DFT results

Within rev-vdW-DF2, tsumoite (bismuth monotelluride) is found to have a formation energy of -0.19 eV/atom. In experiments on it, the formation enthalpy is -34 kJ/mol (298 K, EMF of concentration cells). Ti₅Mo₃ (Pmm2) was studied in r2SCAN+rVV10, where its formation energy equals -0.03 eV/atom. ZrBi (Cmcm) was studied in r2SCAN meta-GGA, where its formation energy equals -0.48 eV/atom. Tm₆RuO₁₂ (R3̄) was studied in r2SCAN meta-GGA, where its formation energy equals -3.37 eV/atom.